Calculated properties

Crystal	Symmetry	Case	experiment	Theory	Remark	Result
triclinic WSBr₄	No. 2	external pressure of 1 GPa	-	r2SCAN+D3(BJ)	doubtful	hole mass (harmonic mean over directions) 1.440 m_e
trigonal SnBr₂O₃S₂	No. 152	-	-	LDA	-	volume 18.7 Å³ per atom
monoclinic TiMg₈Si₃O₁₆	No. 6	-	-	HSE	-	onset of strong absorption (10 per μm) 6.982 eV; reflectance at 589 nm 6.080 %; refractive index at 589 nm 1.655; extinction coefficient at 589 nm 0.000; refractive index at 193 nm 1.915; extinction coefficient at 193 nm 0.000
monoclinic Si₇C	No. 6	external pressure of 5 GPa	-	HSE	-	theoretical band gap 0.00 eV
triclinic NiCu₂Co₂	No. 2	P1̄ ordered phase, 50% dissimilar pairs	-	GGA-PBEsol	-	net magnetic moment 0.72 μB per atom
monoclinic Cd₃Au₄Zr₂	No. 12	-	-	r2SCAN+SOC	doubtful: it includes the strain energy of another functional's geometry	formation energy -0.41 eV per atom
tetragonal AlZn₂LiSe₄	No. 82	keeping the LiCd₂AlSe₄ lattice	-	r²SCAN	-	mean electron effective mass 0.18 electron masses
orthorhombic Zn₈Fe₄Lu	No. 42	-	-	GGA-PBE	-	volume 14.6 Å³ per atom
monoclinic C₇H₅P	No. 7	-	-	r2SCAN+D3(BJ)	doubtful	hole mass (harmonic mean over directions) 2.602 m_e
monoclinic Al₄Cu₂MoNb	No. 5	-	-	BEEF-vdW	-	formation energy -0.17 eV per atom
pre-perovskite TiPbO₃	-	-	-	HSE	-	theoretical smallest direct gap 3.479 eV
cubic Co₅Zr	No. 216	[111] axis strained uniaxially by -3.6%	-	LDA	-	volume 11.5 Å³ per atom
CaMoO4	P4/nbm	-	-	r²SCAN	doubtful: two programs disagree under PBEsol	extinction coefficient at 193 nm 0.666
FePd2Ni	P2/m	-	-	vdW-DF-C09	-	Poisson's ratio (Hill average) 0.328; longitudinal speed of sound in a polycrystal 5.540 km/s; transverse speed of sound in a polycrystal 2.805 km/s; elastic Debye temperature 397.8 K
monoclinic TeSO₄	No. 15	-	-	r²SCAN	-	theoretical band gap 2.85 eV
rhombohedral YLaO₃	No. 148	-1.5% (112̄0) biaxial strain	-	r²SCAN	doubtful	hole mass (harmonic mean over directions) 1.444 m_e
VCl₃	-	nanosheet	-	HSEsol	-	net magnetic moment 0.50 μB per atom
orthorhombic Sc₄CaSrO₈	No. 38	keeping the SrCaY₄O₈ lattice	-	r²SCAN	-	mean electron effective mass 1.01 electron masses
Al4NP2Sb	Amm2	+1.5% shear strain between [010] and [001]	-	r²SCAN	-	density of states within about 0.2 eV of the Fermi level 0.125 states/eV per atom; energy relative to the unstrained cell 0.903 meV/atom; shear stress 0.985 GPa
trigonal Sc₂YS₃	No. 164	-	-	GGA-PBEsol	without LO-TO splitting	highest zone-center phonon frequency 320 cm⁻¹
trigonal Mg₂Pb₂SSe₃	No. 156	keeping the Pb₂Cd₂SSe₃ lattice	-	HSE	-	theoretical band gap 1.83 eV
Co3Sn2S2	R-3m	-	ordered moment 0.3 μB (rhombohedral shandite, for Co, earlier transport measurements as cited)	GGA-PBEsol	-	density of states within about 0.2 eV of the Fermi level 0.516 states/eV per atom; spin polarisation near the Fermi level 30.89 %; largest spin moment on one atom 0.325 μB
trigonal YCa₂Te₃	No. 164	-	-	TM	-	volume 30.3 Å³ per atom
Ru2NiAl	P4/mmm	-	-	HSE	doubtful: it includes the strain energy of another functional's geometry	formation energy -0.29 eV per atom